Simulation summary

When NaCuPdH4 [I-4m2] is calculated with PBE, the volume is 10 Å³/atom.

When Al2PAs [R3m] (1 GPa) is calculated with HSE06@PBE, the calculated smallest direct gap is 2.953 eV.

We ran rev-vdW-DF2 on SnReSe4 [P-6m2] ((0001) biaxial strain, ε∥ = +1.6%, ε⊥ = 0) and found that its density of states within about 0.2 eV of the Fermi level is 0.510 states/eV per atom, its energy relative to the unstrained cell is 5.689 meV/atom and its mean in-plane stress, positive in tension is 2.608 GPa.

When ZrNbCN [P4/mmm] (ε_[001] = -0.5%, uniaxial) is calculated with CHGNet 0.3.0 (machine-learned potential), the lowest optical phonon at the zone centre (negative if imaginary) is -37.84 cm⁻¹.

When rock-salt tin monoarsenide is calculated with PBEsol (remark: without LO-TO splitting), the highest zone-center phonon frequency is 98 cm-1.

We ran PBE on NiAl [P4/mmm] (on the lattice of TiAl) (remark: without LO-TO splitting) and found that its highest zone-center phonon frequency is 101 cm-1.

We ran LAK on YTiAl2O6 [R3] (remark: doubtful: it includes the strain energy of another functional's geometry) and found that its formation energy is -3.3 eV/atom.

We ran PBEsol on Pd2SiGe [P21] (-3% uniaxial strain along [010]) (remark: doubtful: it relaxed to a cell whose proportions differ from the given one's by over 8%) and found that its volume is 15 Å³/atom.

When Co2ZrSi2 [I4/mmm] is calculated with PBE, the volume is 14 Å³/atom.

When Sr2ZrTiO6 [I4/m] is calculated with PBEsol, the formation energy is -3.3 eV/atom.

We ran r2SCAN on cesium sodium lanthanum chloride [P4/mmm] (4 GPa) (remark: doubtful) and found that its hole mass (harmonic mean over directions) is 3.889 m_e.

When CSi3 [R3m] is calculated with LDA, the volume is 14 Å³/atom.

We ran WC on B1 scandium(III) nitride (+2.4% (001) biaxial strain) and found that its energy relative to the unstrained cell is 17.72 meV/atom and its mean in-plane stress, positive in tension is 9.765 GPa.

We ran PBE+D3(BJ) on AlBNP [Pmm2] and found that its formation energy is -0.2 eV/atom.

We ran LDA on CoIrSi4 [P4/mmm] and found that its density of states within about 0.2 eV of the Fermi level is 0.351 states/eV per atom.

We ran PBEsol on Ba2La2MnO6 [I4/mmm] (remark: doubtful) and found that its density of states within about 0.4 eV of the Fermi level is 0.199 states/eV per atom and its spin polarisation near the Fermi level is -34.22 %.

We ran PBEsol on In2B4N3P3 [Cm] and found that its formation energy is -0.1 eV/atom.

When MoReS2Se2 [R3m] is calculated with PBE+D3(BJ), the formation energy is -0.5 eV/atom.

When Pb3MgSe4 [R-3m] is calculated with PBE, the calculated smallest direct gap is 0.508 eV.

We ran PBEsol on ZrSi3C2Ge2 [R3m] and found that its volume is 15 Å³/atom.

When Al3P2Sb [P3m1] is calculated with PET-MAD-S 1.6 (machine-learned potential), the elastic constant C44 is 33.70 GPa, the Poisson's ratio (Hill average) is 0.271, the Vickers hardness (empirical estimate) is 5.519 GPa, the longitudinal speed of sound in a polycrystal is 6.077 km/s, the transverse speed of sound in a polycrystal is 3.407 km/s and the elastic Debye temperature is 395.5 K.

We ran PW91 on PbTiO2S [P4mm] (10 GPa) and found that its calculated smallest direct gap is 1.217 eV.

We ran PBE on cubic disilver oxide and found that its volume is 19 Å³/atom. As measured, it has a volume of 17.98 Å³/atom (diffraction).

When ScGaN2 [R-3m] is calculated with PW91, the formation energy is -1.0 eV/atom.

When Ni3Sb [Pm-3m] is calculated with PBE, the bulk modulus is 162 GPa.

When LiScBr4 [Cmmm] is calculated with PBE+D3(BJ) (remark: without LO-TO splitting), the highest zone-center phonon frequency is 303 cm-1.

We ran r2SCAN on Pb2ZrHfO6 [P4mm] and found that its hole mass (harmonic mean over directions) is 0.590 m_e.

We ran PBE on ferroelectric orthorhombic zirconium(IV) oxide (ε_[001] = -0.8%, uniaxial) and found that its static dielectric constant is 28. In the lab, unstrained ZrO2 (phase not stated) shows a static permittivity of 25 (approximate value).

We ran PET-OMat-S (machine-learned potential) on Cd2SbCl [R-3m] (remark: without LO-TO splitting) and found that its highest zone-center phonon frequency is 122 cm-1.

When cadmium monosulfide [P6_3mc] is calculated with BLYP+D3, the hole mass (harmonic mean over directions) is 0.318 m_e. When CdS (phase not stated) is measured, the hole mass is 0.8 m_e (weighted average).

When Ga4Al2N3Sb3 [Cm] is calculated with r2SCAN, the volume is 18 Å³/atom.

We ran r2SCAN on LiAg2Al2 [P4/nmm] (remark: doubtful) and found that its density of states within about 0.2 eV of the Fermi level is 0.384 states/eV per atom.